{"compound": "tetragonal Nb1 O1 Ta1", "space_group": "P4mm", "method": "HSE06+D3(BJ)", "bulk modulus [GPa]": 272}
{"compound": "rhombohedral Ba2 Br1 P1", "space_group": "R-3m", "method": "HSE", "bulk modulus [GPa]": 28}
{"compound": "monoclinic Hf1 Pb1 Rb2 Se4", "space_group": "P2/m", "method": "r²SCAN", "bulk modulus [GPa]": 38}
{"compound": "Heusler CrNi2Al", "method": "GGA-PBEsol", "remark": "doubtful: the cell is unstable against strain in DFT", "bulk modulus [GPa]": 183}
{"compound": "La2SSe2", "space_group": "C2/m", "method": "PET-MAD-S 1.6 (machine-learned potential)", "bulk modulus [GPa]": 36}
{"compound": "orthorhombic LGSe", "space_group": "Ibam", "method": "PET-OMat-S+D3(BJ) (machine-learned potential)", "bulk modulus [GPa]": 27}
{"compound": "rhombohedral Ni2 Pt1 Sc4 Sn1", "space_group": "R-3m", "method": "r²SCAN", "bulk modulus [GPa]": 112}
{"compound": "orthorhombic Al1 In3 N5 Y1", "space_group": "Imm2", "system": "in the ScIn3AlN5 lattice", "method": "r²SCAN", "bulk modulus [GPa]": 176}
{"compound": "cubic Fe4 Hf1 Zr1", "space_group": "F-43m", "system": "in the HfFe4Pd lattice", "method": "PET-OMat-S (machine-learned potential)", "bulk modulus [GPa]": 105}
{"compound": "tetragonal strontium tungstate", "space_group": "I4_1/amd", "system": "in the BaWO4 lattice", "method": "r²SCAN", "bulk modulus [GPa]": 29, "lab value": "unstrained SrWO4 (scheelite, I41/a): bulk modulus = 63 GPa (powder, ADXRD in diamond-anvil cell)"}
{"compound": "rhombohedral Al2 Hf1 Mg1 O6", "space_group": "R3", "method": "GGA-PBEsol", "bulk modulus [GPa]": 190}
{"compound": "orthorhombic Al1 Mg1 Ru1", "space_group": "Amm2", "method": "GGA-PBEsol", "bulk modulus [GPa]": 129}